Simulation summary

| Crystal | Symmetry | Case | Functional | Remark | Result | observed |
|---|---|---|---|---|---|---|
| Fe3Ga16Sc4 | P4/mmm, No. 123 | - | r²SCAN | - | formation energy from the elements -0.4 eV/atom | - |
| Ba2CuO6Te | I4/mmm, No. 139 | - | HSE | - | formation energy from the elements -1.8 eV/atom | - |
| CaO4Sc2 | Pnma, No. 62 | - | SCAN | - | formation energy from the elements -3.7 eV/atom | - |
| AsS2 | P21, No. 4 | - | AMSET (on r2SCAN's bands) | - | electron mobility in the cell 40.1 cm² V⁻¹ s⁻¹; hole mobility (μh) of the cell's absorber 26.3 cm² V⁻¹ s⁻¹ | - |
| BeHf2Si | P21/m, No. 11 | - | r²SCAN | - | crystal density 10.08 g cm⁻³; energy above the lowest-energy combination of other phases -7 meV atom⁻¹; cohesive energy Ec 5.95 eV/atom; Fermi-level density of states 0.48 per eV per atom | - |
| VPt8 | I4/mmm | - | r²SCAN | - | volume per atom 15 Å^3/atom | - |
| HfMnAl | Cmcm | - | r²SCAN | - | computed band gap Eg 0.0 eV | - |
| C2Nb2V | C2/m, No. 12 | - | r2SCAN+DMFT at 600 K with a fixed double counting, paramagnetic | - | DMFT spectral gap in the paramagnetic state 0.0 eV; DMFT quasiparticle mass enhancement m*/mb 1.14; electronic specific heat coefficient γ per formula unit from dynamical mean-field theory 5.5 mJ/(mol K²); max. local √⟨m_z²⟩ (DMFT) 1.72 μ_B; largest long-time local moment (z component, paramagnetic DMFT) 0.11 μ_B | - |
| AlF4Rb | P4/mbm, No. 127 | - | r²SCAN | - | rigidity modulus 36 GPa; modulus of elasticity 88 GPa | - |
| As2BaMn2 | I4/mmm, No. 139 | - | r²SCAN | - | rigidity modulus 30 GPa; modulus of elasticity 74 GPa | - |
| Hf4Os5Ta | P4/mmm, No. 123 | - | r²SCAN | - | volume per atom 17 Å^3/atom | - |
| MoO6Y2 | I-42m, No. 121 | - | r²SCAN | - | rigidity modulus 38 GPa; modulus of elasticity 103 GPa | - |
| MnFe2Al3 | P4/mmm | no spin | r²SCAN | - | computed band gap Eg 0.0 eV | - |
| GaMn2V | Fm-3m, No. 225 | - | r²SCAN | - | volume per atom 14 Å^3/atom | volume = 14.15 Å³/atom (diffraction) |
| chalcopyrite CuGaSe2 | - | - | HSE | - | computed minimum direct band gap 1.41 eV | band gap = 1.68 eV (chalcopyrite) |
| LaNb2Os2 | I4/mmm, No. 139 | along: 0 0 1 | r2SCAN+rVV10 | - | ideal tensile strength σ_ideal 18.6 GPa; tensile strain at maximum stress 48 % | - |
| Li3MnNb4O12 | P1, No. 1 | - | r²SCAN | - | rigidity modulus 80 GPa; modulus of elasticity 201 GPa | - |
| LaBi3S6 | P21/m | - | HSE | - | computed minimum direct band gap 2.05 eV | - |
| MgO5Zr2 | C2/c, No. 15 | - | diffusion Monte Carlo on cohesion (with LDA's fixed nodes) | - | diffusion Monte Carlo cohesive energy 6.94 eV/atom | - |
| PtCrSbO6 | P42nm | - | derived from the RPA on the spins' coupling (on r2SCAN+U's orbitals) | too small to rank the orders | EFM − E_AFM for the lowest antiparallel configuration (RPA) 1.8 meV per magnetic atom | - |
| InS2Sc | P63/mmc, No. 194 | - | a fit to the RPA's screening (on r2SCAN's bands) | - | inverse screening length μ 1.25 Å⁻¹ | - |
| KO4ScSi (010) | Pnma, No. 62 | - | r²SCAN | may be polar | specific surface energy 0.6 J m⁻² | - |
| B2C6Ca | Fmm2, No. 42 | - | G0W0 from r2SCAN | - | computed minimum direct gap minus fundamental gap from G0W0, excluding exciton binding 0.00 eV | - |
| AuGa5Ti6 | Immm, No. 71 | - | r²SCAN | the magnetic order is undecided | maximum on-site magnetic moment 0.75 μ_B; magnetization 0.00 T; abs((N_↑ − N_↓)/(N_↑ + N_↓)) at EF 0.00 %; E(lowest non-FM order) − E(FM) -5 meV per magnetic atom | - |
| rock-salt ScAs | Fm-3m | (100) surface | r2SCAN+rVV10 | - | specific surface energy 0.9 J m⁻² | - |
| Mg2VF6 | P42/mnm | - | r2SCAN+U | - | E(lowest non-altermagnetic order) − E(lowest altermagnetic order) 0.0 meV per magnetic atom | - |
| rock-salt YBi | Fm-3m | (100) surface | r2SCAN+D4 | - | specific surface energy 0.6 J m⁻² | - |
| β-Zn2V2O7 | C2/m | (021) surface | r²SCAN | - | specific surface energy 0.6 J m⁻² | - |
| Cr4FeMgO8 | F-43m, No. 216 | - | r2SCAN+U | - | crystal density 4.71 g cm⁻³; energy above the lowest-energy combination of other phases 2 meV atom⁻¹ | - |
| lithiowodginite (LiO8Ta3) | - | - | r²SCAN | - | compression modulus 120 GPa | - |
| Pd4S | P-421c, No. 114 | - | r²SCAN | - | magnetization M 0.0 μB/atom | - |
| Cs3CoBr5 | Pnma | - | r2SCAN+U+rVV10 | - | maximum on-site magnetic moment 2.59 μ_B; magnetization 0.00 T; E(lowest non-FM order) − E(FM) -1 meV per magnetic atom | - |